## Cu3ZrO5 in P-1
r²SCAN results
atomic volume: 10.9 Å3/atom

## TiCo5Bi in P3
r²SCAN results
atomic volume: 14.1 Å3/atom

## YNbO3 in Pnma
r²SCAN results
atomic volume: 12.3 Å3/atom

## barium lanthanum titanium sulfide (BaLaTiS₄) in P4/nmm
HSE results
magnetic moment per atom: 0.00 μB/atom

## BiCd2Cl7 in P21, (20-1) surface
r2SCAN+rVV10 results
surface energy γ: 0.20 J m⁻²

## vanadium tetrafluoride in I4/mmm
r2SCAN+U+rVV10 results
enthalpy of formation: -2.98 eV per atom
lab value: VF4 (P21/c): formation enthalpy = -335.4 kcal/mol (298 K)

## aluminum carbide (Al₃C) in P2₁/c
r²SCAN results
magnetic moment per atom: 0.00 μB/atom

## lithium cobalt silicide (LiCo₂Si) in Fm3̄m
r²SCAN results
atomic volume: 9.9 Å3/atom

## PdHf2O5 in P-1, no spin
r²SCAN results
enthalpy of formation: -2.93 eV per atom

## K₃LiSiO₄ in P2₁/c
r²SCAN results
atomic volume: 15.2 Å3/atom
lab value: volume = 15.41 Å³/atom (diffraction)

## Fe₂GeO₅ in Pmc2₁
HSE results
theoretical E_g (direct): 4.08 eV
calculated density: 3.49 g/cm³
decomposition energy (negative if stable): 74 meV/atom

## strontium chromium fluoride (Sr₃CrF₈) in Immm
r2SCAN+U results
magnetic moment per atom: 0.00 μB/atom